DFT-PBEsol run on DyNiSb (#216) finished: atomic volume = 20.5 Å³/atom; vs experiment: volume = 20.92 Å³/atom (diffraction)
WC run on Si3C5 (P-43m), -2.25% biaxial strain in the (001) plane, other dimensions held (remark: without LO-TO splitting) finished: ω_max(Γ) = 939 cm-1
DFT-PBEsol run on Al₈C₃N₄ (#166) finished: unit-cell edge length a = 3.216 Å, lattice parameter c = 55.48 Å, ρ = 3.087 g cm⁻³, average nearest-neighbor distance ⟨dNN⟩ = 1.888 Å, minimum first-shell distance around N = 1.843 Å, longest N–neighbour distance in the first coordination sphere = 1.976 Å; vs experiment: a = 3.211, c = 55.07 Å (diffraction), density = 3.05 g/cm³
DFT-PBEsol run on Au₄GaLa₂Sb (#166), +2.4% (101̄0) biaxial strain (remark: doubtful) finished: mean density of states in a window of roughly ±0.2 eV centred on EF = 0.426 states/eV per atom
DFT-r2SCAN run on rocksalt BrK (#225) finished: reciprocal of the direction-averaged inverse hole effective mass = 1.411 m_0, m.p. = 908.5 K; vs experiment: melting point = 748 °C (NaCl type)
SevenNet-l3i5 (machine-learned potential) run on Fe2BSb (P21) finished: E_form = 0.09 eV atom⁻¹
optB88-vdW run on ordered Hf₀.₅Zr₀.₅Se₂ (#11) finished: electron band mass = 0.35 m_0
DFT-PBEsol run on Ge₃La₅ (#193) finished: E_form = -0.70 eV atom⁻¹